Calculated properties

Calculations on Ag2InGaF6 [C2/m] with B1WC yield a computed smallest direct gap of 1.477 eV.
With PET-OMat-S (machine-learned potential), we obtain for YAgAs [P-6m2] a lowest optical phonon at the zone centre (negative if imaginary) of -39.02 cm⁻¹.
Calculations on MgGa2Te4 [P-42m] with PBEsol+D3 yield a computed band gap of 0.65 eV.
Calculations on In2GaBAs4 [Pmm2] with HSE yield an energy of formation of -0.13 eV per atom.
Calculations on MgCu2SiS4 [I-42m, no. 121] with GGA-PBEsol yield a computed band gap of 1.64 eV. Experiment gives MgCu2SiS4 (orthorhombic, Pmn21) a band gap of 3.2 eV.
Calculations on BaSr2S3 [Immm, no. 71] with GGA-PBEsol yield an energy of formation of -1.97 eV per atom.
Calculations on Sr6As3ICl2 [C2/m, no. 12] with HSE yield a computed band gap of 2.12 eV.
Calculations on MnNiCu2 [I-4m2, no. 119] with GGA-PBEsol yield an energy of formation of 0.03 eV per atom.
With GGA-PBEsol, we obtain for Cd4Sn2SeTe5 [P3m1, no. 156] (with the lattice vectors of Pb4Sn2SeTe5) a density of states within about 0.4 eV of the Fermi level of 0.179 states/eV per atom.
Calculations on Mo [Im-3m] (+1.6% biaxial strain in the (111) plane) with r²SCAN yield a density of states within about 0.2 eV of the Fermi level of 0.573 states/eV per atom, a mean Fermi velocity of 8.251 10⁵ m/s, a Drude plasma energy (mean over directions) of 8.461 eV, a Drude plasma energy (in the basal plane) of 8.454 eV, a Drude plasma energy (along c) of 8.475 eV and a resistivity times mean free path, ρλ (mean over directions) of 6.405 10⁻¹⁶ Ω m². When Mo (Im-3m) is measured, the product of resistivity and mean free path is 7.7 10⁻¹⁶ Ω m² (film, 295 K, by Fuchs' model, Fuchs-Sondheimer fit of resistivity against thickness). When unstrained Mo (Im-3m) is measured, the plasma energy is 7.46 eV (Drude fit by eye to infrared optical constants) and the plasma energy is 7.5 eV.
Calculations on RbLaS2 [R-3m, no. 166] with WC yield a computed smallest direct gap of 2.700 eV.
Calculations on FeSnSi [I4/mmm, no. 139] with LAK yield a net moment of 0.41 μB per atom.
With r²SCAN, we obtain for InGa [P4/mmm, no. 123] (remark: doubtful) a mean Fermi velocity of 15.38 10⁵ m/s.
Calculations on Sn5Ge4Si [Imm2, no. 44] with PET-MAD-S 1.6 (machine-learned potential) (remark: without LO-TO splitting) yield a top optical phonon of 335 cm⁻¹.
Calculations on Mn5Fe [P-62m] with MEAM (force field) yield a lowest optical phonon at the zone centre (negative if imaginary) of 115.2 cm⁻¹.
With DFT-LDA, we obtain for IrMnTe4 [P2/m, no. 10] a computed band gap of 0.00 eV.
With PET-MAD-S 1.6 (machine-learned potential), we obtain for Ti3VCN3 [R3m] (remark: without LO-TO splitting) a top optical phonon of 645 cm⁻¹.
Calculations on Ga3NPSb [P3m1, no. 156] (under +0.75% shear between [0001] and [11-20]) with PET-OMat-S (machine-learned potential) yield an energy relative to the unstrained cell of 0.094 meV/atom and a shear stress of 0.216 GPa.
With r²SCAN, we obtain for K2SnH6 [P-3m1] a mean electron mass of 0.40 electron masses.
Calculations on Li6SbAs [P-6m2, no. 187] ((1,1) superlattice) with BEEF-vdW yield a mean electron mass of 0.29 electron masses.
Calculations on AlSeCl7 [P1] (at 2 GPa) with TASK yield a computed band gap of 3.61 eV.
With GGA-PBEsol, we obtain for HfPdGa [P-6m2, no. 187] an energy of formation of -0.71 eV per atom.
Calculations on Ru3CN2 [Amm2, no. 38] with HSE yield an energy of formation of 0.78 eV per atom.
With GGA-PBEsol, we obtain for PbMg3Se2Te2 [Amm2] (remark: without LO-TO splitting) a top optical phonon of 279 cm⁻¹.
Calculations on InGa3BAs5 [R3m, no. 160] with r²SCAN yield an energy of formation of -0.21 eV per atom.
Calculations on CaHOF [R3m, no. 160] (biaxial ε∥ = +0.8%, (0001) plane) with SevenNet-l3i5 (machine-learned potential) yield an energy relative to the unstrained cell of 0.655 meV/atom and a mean in-plane stress, positive in tension of 0.934 GPa.
With r²SCAN, we obtain for MgGeN2 [I-42d, no. 122] (biaxial ε∥ = -3.6%, (110) plane) a volume of 11.2 Å³ per atom.
With HSE, we obtain for CaMgLaAg [P4mm, no. 99] a density of states within about 0.2 eV of the Fermi level of 0.598 states/eV per atom, a shear modulus (Hill average) of 17.56 GPa, a Young's modulus (Hill average) of 44.84 GPa, an elastic constant C11 of 46.98 GPa, an elastic constant C12 of 29.43 GPa and an elastic constant C13 of 24.62 GPa.
Calculations on BaCaAu2 [P4/mmm, no. 123] with GGA-PBEsol yield a resistivity at 300 K of 21.9 μΩ cm.
Calculations on SnSbTe3 [P21/m] with HSE yield a computed band gap of 0.00 eV.
With r²SCAN, we obtain for Sr3PdAs4 [Immm, no. 71] (biaxial ε∥ = -1.2%, (001) plane) a longest distance from Pd to its first shell of neighbours of 2.502 Å and a strain normal to the (001) plane of 0.980 %.
Calculations on GeN2 [Pa-3, no. 205] (with the lattice vectors of SiN2) with GGA-PBEsol yield a lowest optical phonon at the zone centre (negative if imaginary) of 243.4 cm⁻¹.